With optB88-vdW, we obtain for a neutral vacant Pt site ($\mathrm{Vac_{Pt}}$) (site 1 of 2) in NiPt$_{2}$Co (space group No. 10) (32-atom simulation cell, with respect to the elemental phases) (remark: doubtful: it includes the strain energy of another functional's geometry) an E$_{form}$ of 1.45 eV.
Calculations on a neutral Al interstitial in dhcp Al (space group P63/mmc) (36-atom cell) with WC yield a near-Fermi-level density of states (DOS, window half-width ≈ 0.4 eV) of 0.382 states/eV per atom.
With DFT-PBEsol, we obtain for the (100) surface of Ga2InPAs2 (space group I-4m2) (4.0 Å film) a surface energy of 0.54 J/m^2.
Calculations on Zr incorporated on the Hf sublattice ($\mathrm{Zr_{Hf}}$) (6-fold site) in Hf$_{3}$Si$_{2}$ (space group No. 127) (Zr doping level: 16.7%) with DFT-PBEsol yield a near-Fermi-level density of states (DOS, window half-width ≈ 0.4 eV) of 0.668 states/eV per atom.
With DFT-PBEsol, we obtain for Bi$_{2}$In$_{2}$Ni$_{3}$ (001) (space group No. 12) (10.2 Å thick film) a mean distance to the closest neighbouring atom of 2.569 Å, a vertical distance between the film's topmost and bottommost nuclei of 8.063 Å and a shortest interatomic distance of 2.535 Å.
With DFT-PBE, we obtain for the (010) face of sodium cuprate(III) (NaCuO$_{2}$) (space group No. 12) (4.2 Å thick film) (remark: doubtful: the gap is so narrow that the bands may be crossed or inverted) a calculated min. direct gap of 0.060 eV.
Calculations on a neutral vacant Se site ($\mathrm{Vac_{Se}}$) in rock-salt lanthanum monoselenide (space group No. 225) (32-atom supercell) with DFT-PBE yield a near-Fermi-level density of states (DOS, window half-width ≈ 0.4 eV) of 0.651 states/eV per atom.
With HSE06@PBE, we obtain for the (11-20) surface of InGa2P3 (space group P3m1) (7.9 Å film) an IP of 5.75 eV.
Calculations on CuPt (space group P4/mmm) with LAK yield a calculated band gap E$_{g}$ of 0.00 eV.
Calculations on ordered LiAgCl$_{1.5}$Br$_{0.5}$ (11$\bar{2}$0) (space group No. 160) (5.7 Å thick film) with DFT-PBEsol yield an IP of 5.59 eV.
Calculations on the (001) surface of alpha-cristobalite GeO2 (space group P41212) (5.5 Å film) with DFT-PBEsol yield an EA of 6.04 eV.
Calculations on wurtzite magnesium oxide (10$\bar{1}$0) (5.7 Å thick film) with DFT (LDA) yield an EA of 2.93 eV. As measured, MgO (Fm-3m) has an electron affinity of 1.2 eV.
With PBE+D3(BJ), we obtain for the (010) surface of GaAlSb2 (space group Pmc21) (7.6 Å film) an EA of 3.81 eV.
Calculations on Cd$_{6}$Se$_{3}$TeS$_{2}$ (space group No. 8) with PET-OMAD-S (machine-learned potential) yield a formation energy of -0.55 eV atom⁻¹.
Calculations on NiPdGe$_{2}$ (100) (space group No. 31) (5.4 Å thick film) with DFT-r2SCAN (remark: doubtful: it includes the strain energy of another functional's geometry) yield a surface energy of 1.24 J/m^2.
Calculations on Br incorporated on the S sublattice ($\mathrm{Br_{S}}$) in MoSSe (space group No. 160) (biaxially strained by -3% in the ordered crystal's own (0001) plane, 1 out of 12) with DFT-PBEsol (remark: doubtful: it includes the strain energy of another functional's geometry) yield a ΔE$_{sub}$ of 1.40 eV.
Calculations on Si substituting for Ga in Th2Ga (space group I4/mcm) (1 in 8) with PET-OMat-S (machine-learned potential) yield a ΔE$_{sub}$ of -0.42 eV.
Calculations on Ru$_{5}$Si$_{3}$ (100) (space group No. 55) (7.8 Å thick film) with BLYP yield a near-Fermi-level density of states (DOS, window half-width ≈ 0.2 eV) of 0.835 states/eV per atom.
With DFT-PBEsol, we obtain for As incorporated on the Si sublattice ($\mathrm{As_{Si}}$) in α-diplatinum silicide (1/8 substitution) a ΔE$_{sub}$ of 2.03 eV.
With DFT (LDA), we obtain for NiPtGeSi (space group No. 26) a near-Fermi-level density of states (DOS, window half-width ≈ 0.2 eV) of 0.249 states/eV per atom.
Calculations on F substituting for H in AcH2 (space group Fm-3m) (1 in 32) with AM05 yield a near-Fermi-level density of states (DOS, window half-width ≈ 0.4 eV) of 0.298 states/eV per atom.
With HSE06@PBE, we obtain for ZrSiC$_{2}$ (10$\bar{1}$0) (space group No. 186) (14.2 Å thick film) an IP of 3.50 eV.
With DFT-PBEsol, we obtain for ordered AlSb$_{0.25}$P$_{0.25}$As$_{0.5}$ (space group No. 6) a calculated widest band gap in the vicinity of the Fermi level of 0.610 eV and a calculated occupied-unoccupied gap of 0.610 eV.
Calculations on ordered Hf$_{0.5}$Ti$_{0.5}$N (110) (space group No. 123) (4.4 Å thick film) with DFT-PBEsol yield a mean distance to the closest neighbouring atom of 2.111 Å, a vertical distance between the film's topmost and bottommost nuclei of 2.311 Å and a shortest interatomic distance of 2.088 Å.
With EAM (force field), we obtain for Ag$_{2}$Pt$_{3}$ (001) (space group No. 12) (9.0 Å thick film) a surface energy of 1.48 J/m^2.
With DFT (LDA), we obtain for C incorporated on the P sublattice ($\mathrm{C_{P}}$) (site 2 of 2) in ordered GaP$_{0.4}$As$_{0.6}$ (space group No. 160) (1/8 substitution) a calculated widest band gap in the vicinity of the Fermi level of 0.621 eV and a calculated occupied-unoccupied gap of 0.000 eV. In experiments on undoped GaP0.4As0.6 (alloy, F-43m), the band gap is 1.91 eV (300 K).
Calculations on the (100) surface of Tl2PbSnTe4 (space group C2/m) (22.2 Å film) with DFT-PBEsol yield a work function φ of 4.23 eV.
With DFT-r2SCAN, we obtain for As incorporated on the Si sublattice ($\mathrm{As_{Si}}$) (site 4 of 5) in CGeSi$_{14}$ (space group No. 111) (1/28 substitution) (remark: doubtful) a ΔE$_{sub}$ of 0.53 eV.
Calculations on a (0001) film of SnCu$_{3}$ (thickness ≈ 9 Å) with r²SCAN+D3(BJ) yield a near-Fermi-level density of states (DOS, window half-width ≈ 0.2 eV) of 0.270 states/eV per atom.
With r²SCAN+rVV10, we obtain for a sheet of 2H-tungsten ditelluride (3 monolayers) an IP of 4.78 eV.
With PET-OMat-S (machine-learned potential), we obtain for ordered In$_{0.5}$Ga$_{0.5}$N (space group No. 12) a G$_{H}$ of 65.81 GPa and a modulus of elasticity (Hill average) of 175.2 GPa.
Calculations on TaVC$_{2}$ (space group No. 123) with DFT-PBE yield a near-Fermi-level density of states (DOS, window half-width ≈ 0.2 eV) of 0.510 states/eV per atom, a mean Fermi speed of 5.154 10⁵ m/s, a G$_{H}$ of 217.1 GPa, a modulus of elasticity (Hill average) of 527.3 GPa, a C$_{11}$ of 598.0 GPa and a C$_{12}$ of 211.3 GPa.